{"formula": "caesium hexachloroosmate (Cs2OsCl6)", "sg": "Fm-3m", "xc": "r2SCAN+rVV10", "volume [Å³ per atom]": 28.8}
{"formula": "alpha-MgCl2", "sg": "R-3m", "observed": "volume 21.88 Å³/atom (diffraction)", "xc": "r2SCAN+rVV10", "volume [Å³ per atom]": 22.1}
{"formula": "TlMo2F7", "sg": "Fm-3m", "xc": "r2SCAN+U", "volume [Å³ per atom]": 14.2}
{"formula": "Mo7O(P2O7)6", "sg": "Pm", "xc": "r2SCAN+U", "volume [Å³ per atom]": 13.8}
{"formula": "Te6ICl2", "sg": "Cm", "xc": "r2SCAN+rVV10", "volume [Å³ per atom]": 33.6}
{"formula": "I-copper tungsten selenide", "xc": "r2SCAN+rVV10", "volume [Å³ per atom]": 23.5}
{"formula": "Sc2Au3Zn", "sg": "C2/m", "case": "no spin", "xc": "DFT-r2SCAN", "volume [Å³ per atom]": 18.3}
{"formula": "EuNiSi3", "sg": "I4mm", "xc": "DFT-r2SCAN", "volume [Å³ per atom]": 16.3}
{"formula": "RbLaBe4P4", "sg": "P4/mmm", "case": "no spin", "xc": "DFT-r2SCAN", "volume [Å³ per atom]": 17.7}
{"formula": "Te11Cl2", "sg": "C2", "xc": "r2SCAN+D3", "volume [Å³ per atom]": 33.8}
{"formula": "MgVO3", "sg": "Cm", "observed": "MgVO3 (Cmmm): volume 13.88 Å³/atom (diffraction)", "xc": "DFT-r2SCAN", "volume [Å³ per atom]": 10.6}
{"formula": "half-Heusler HfRhBi", "xc": "DFT-r2SCAN", "volume [Å³ per atom]": 21.6}
{"formula": "AgFeOF2", "sg": "Ima2", "xc": "r2SCAN+U", "volume [Å³ per atom]": 11.9}
{"formula": "KCr3O2N2", "sg": "R-3m", "xc": "DFT-r2SCAN", "volume [Å³ per atom]": 10.4}
{"formula": "CuAlP2Se6", "sg": "R3", "xc": "r2SCAN+rVV10", "volume [Å³ per atom]": 23.0}
{"formula": "Sr2TlBi5", "sg": "I4/mmm", "xc": "DFT-r2SCAN", "volume [Å³ per atom]": 32.2}
{"formula": "TlGa2F7", "sg": "I4/mmm", "xc": "DFT-r2SCAN", "volume [Å³ per atom]": 12.3}
{"formula": "Hg6Ge3Se11", "sg": "P1", "xc": "DFT-r2SCAN", "volume [Å³ per atom]": 28.6}
{"formula": "KTaSe3", "sg": "P63mc", "xc": "DFT-r2SCAN", "volume [Å³ per atom]": 28.7}
{"formula": "Zr4C3N", "sg": "Pm-3m", "xc": "DFT-r2SCAN", "volume [Å³ per atom]": 12.8}
{"formula": "LiBeNbO3", "sg": "P3m1", "case": "no spin", "xc": "DFT-r2SCAN", "volume [Å³ per atom]": 9.1}
{"formula": "dicesium hexachloroplutonate (Cs2PuCl6)", "sg": "P-3m1", "observed": "volume 32.26 Å³/atom (diffraction)", "xc": "r2SCAN+rVV10", "volume [Å³ per atom]": 31.4}
{"formula": "Ca3Ag2Si4", "sg": "Pbam", "xc": "DFT-r2SCAN", "volume [Å³ per atom]": 21.7}
{"formula": "Ba4Cu3SbO12", "sg": "R-3m", "xc": "DFT-r2SCAN", "volume [Å³ per atom]": 13.4}